DFT results

Compound; Space group; System; experiment; Functional; Remark; net magnetization [μB per atom]
Mn2FeGa; F-43m, #216; biaxially strained by -3% in the (001) plane; unstrained Mn2FeGa (tetragonal Heusler (D0_22-type), I4/mmm): saturation moment per atom 0.1775 μB (5 K, magnetometry); LDA; doubtful; 0.26
TaZrCrRu; P4mm, #99; -; -; r2SCAN; -; 0.20
Mn5Mo; C2/m; -; -; LDA; doubtful; 1.17
Ta3CrRu4; Im-3m, #229; at the lattice parameters of V3CrRu4; -; r2SCAN; -; 0.48